Computed values

Task: estimate the RPBE result for zinc-blende ZnS(110) (5.7 Å thick).
Answer: electron affinity (EA) 3.1 eV
Measurements on it find an electron affinity of 3.8 eV ((110) face, photoemission ionisation energy minus band gap).

Q: What does MS2 give for ordered Hf<sub>0.5</sub>Ti<sub>0.5</sub>O<sub>2</sub>(001) in P2<sub>1</sub>, #4 (5.0 Å thick)?
A: The electron affinity (EA) is 1.8 eV.

Q: What does HSE06@PBE give for ordered Mg<sub>0.5</sub>Zn<sub>0.5</sub>O(11-20) in P3m1, #156 (9.9 Å thick)?
A: The electron affinity (EA) is 3.5 eV.

Q: What does HSE06@PBE give for wurtzite cadmium sulfide(10-10) in P6<sub>3</sub>mc, #186 (10.9 Å thick)?
A: The electron affinity (EA) is 4.3 eV.
Measurements on CdS (P63mc) find an electron affinity of 4.5 eV (n-type).

Q: What does PBE give for ordered Si<sub>0.5</sub>Ge<sub>0.5</sub>(11-20) in R-3m, #166 (H-capped slab of thickness 7.9 Å)?
A: The electron affinity (EA) is 3.5 eV.

Task: estimate the PBE0@PBE result for corundum-type indium oxide(0001) in R-3c, #167 (14.8 Å thick).
Answer: electron affinity (EA) 4.7 eV
In experiments on In2O3 (Ia-3), the electron affinity is 4.3 eV.

Task: estimate the HSE06@PBE result for rutile-type zirconia(001) (6.5 Å thick).
Answer: electron affinity (EA) 1.8 eV
As measured, ZrO2 (phase not stated) has an electron affinity of 2.4 eV.

Task: estimate the r2SCAN+D4 result for an ultrathin sheet of rhombohedral antimony selenide in R-3m, #166 (thickness of 3 layers).
Answer: electron affinity (EA) 4.9 eV
Measurements on Sb2Se3 (Pnma) find an electron affinity of 4.15 eV.

Q: What does optB88-vdW give for quartz-type germanium dioxide(0001) (7.7 Å thick)?
A: The electron affinity (EA) is 5.9 eV.

Task: estimate the HSE06@PBE result for beta-silicon nitride(0001) (7.3 Å thick).
Answer: electron affinity (EA) 3.4 eV
Experiment gives Si3N4 (amorphous) an electron affinity of 2.1 eV.

Q: What does PBEsol give for an ultrathin sheet of SnBiSbS<sub>4</sub> (remark: doubtful)?
A: The electron affinity (EA) is 5.3 eV.

Task: estimate the AM05 result for R8 silicon(11-20) (H-capped slab of thickness 11.8 Å).
Answer: electron affinity (EA) 3.8 eV